We ran MACE-MPA-0 (machine-learned potential) on TiCuLa2Se6 (Fm-3m) and found that its E_f is -1.09 eV per atom.

When tetragonal lanthanum oxide fluoride (P4/nmm) (-3.6% uniaxial strain along [110], other dimensions held) is calculated with PBEsol, the average nearest-neighbor distance is 2.421 angstrom, the shortest F–neighbor distance in the first coordination shell is 2.565 angstrom and the maximum first-shell bond length around fluorine is 2.887 angstrom.

When Co2BaAsPO8 (R3) (-3% biaxial strain in the (0001) plane) is calculated with PET-OMat-S (machine-learned potential), the average volume per atom is 12.8 Å³ per atom.

When alpha-anhydrous cadmium sulfate is calculated with AM05 (remark: without LO-TO splitting), the top zone-centre optical mode is 1093 1/cm.

We ran PET-MAD-S 1.6 (machine-learned potential) on PbSiGe2 (P3m1) (-1.5% biaxial strain in the (0001) plane) and found that its average volume per atom is 25.8 Å³ per atom.

When CaCd2Sb2 (P-3m1) is calculated with PET-MAD-S 1.6 (machine-learned potential), the E_f is -0.59 eV per atom.

As measured, BiTeCl (P63mc) has a band gap of 0.77 eV (an absorption edge that doping may raise slightly, at 5 K, by infrared transmission, on thin flakes). We ran HSE06 on bismuth tellurium chloride (P63mc) and found that its calculated VBM–CBM gap is 1.68 eV.

We ran PBE on MoWTaN3 (R3) (-0.75% biaxial strain in the (0001) plane) (remark: without LO-TO splitting) and found that its top zone-centre optical mode is 551 1/cm.

We ran PBE+D3(BJ) on ScSbSe2Te (R3m) and found that its lattice parameter a is 3.978 angstrom, its unit-cell edge length c is 57.67 angstrom, its ρ is 5.701 g/cc and its average nearest-neighbor distance is 2.817 angstrom.

When NiWSi4 (C2/m) is calculated with PET-OMat-S (machine-learned potential), the average volume per atom is 14.4 Å³ per atom.

We ran HSE06@PBE on hafnium(IV) silicate (P2) (+1.5% shear strain between [001] and [010]) and found that its calculated E_g^dir is 6.483 eV.

When ordered Mg0.5Zn0.5Se (P3m1) (+1.5% uniaxial strain along [11-20]) is calculated with RPBE+D3, the electron effective mass is 0.14 m_0.

We ran LDA on Na3In2CoO6 (C2/m) (remark: doubtful: it includes the strain energy of another functional's geometry) and found that its E_f is -1.78 eV per atom.

We ran PBEsol on ordered CdS0.5Se0.5 (P-4m2) (+3% biaxial strain in the (001) plane) (remark: without LO-TO splitting) and found that its top zone-centre optical mode is 249 1/cm.

When AlRuLa2O6 (C2/m) is calculated with r2SCAN (remark: doubtful: it includes the strain energy of another functional's geometry), the E_f is -3.03 eV per atom.

When GaCoNa2O4 (P-3m1) (at 15 GPa) is calculated with MACE-MPA-0 (machine-learned potential), the average volume per atom is 9.4 Å³ per atom.

We ran MACE-MPA-0 (machine-learned potential) on CoIrRu2 (P3m1) and found that its bulk modulus is 310 GPa.

When Si2GeO6 (C2) (-2% biaxial strain in the (001) plane) is calculated with PBE, the electron effective mass is 0.52 m_0.

When hexagonal La2O3 (P-3m1) (+0.8% biaxial strain in the (0001) plane) is calculated with r2SCAN, the E(ε) − E(0) is 1.395 meV atom⁻¹ and the average in-plane normal stress (+ tensile, − compressive) is 1.794 GPa.

When Ti3SrBa2O9 (P-3m1) (-3% uniaxial strain along [11-20]) is calculated with MACE-MPA-0 (machine-learned potential), the E(ε) − E(0) is 10.44 meV atom⁻¹ and the applied uniaxial stress (σ > 0 for tension) is -8.820 GPa.

When NbTiN2 (P-6m2) (at 4 GPa) is calculated with r2SCAN, the lattice parameter a is 2.939 angstrom, the unit-cell edge length c is 5.329 angstrom, the ρ is 7.031 g/cc, the average nearest-neighbor distance is 2.149 angstrom and the mean Nb-site bond distance (CN = 6) is 2.175 angstrom.

When Mo2Se3Te (P3m1) is calculated with PBE+D3(BJ), the average volume per atom is 20.8 Å³ per atom.

Experimentally, unstrained CdSe (sphalerite, F-43m) has a band gap of 1.7 eV (300 K, direct). When zinc-blende cadmium(II) selenide (F-43m) (+2% biaxial strain in the (001) plane, other dimensions held) is calculated with PBE, the calculated VBM–CBM gap is 0.37 eV.

We ran CHGNet 0.3.0 (machine-learned potential) on NiPdGeSi (P21/m) (+4.5% biaxial strain in the (001) plane, other dimensions held) (remark: doubtful: it relaxed to a cell whose proportions differ from the given one's by over 8%) and found that its E(ε) − E(0) is 39.82 meV atom⁻¹ and its average in-plane normal stress (+ tensile, − compressive) is 8.708 GPa.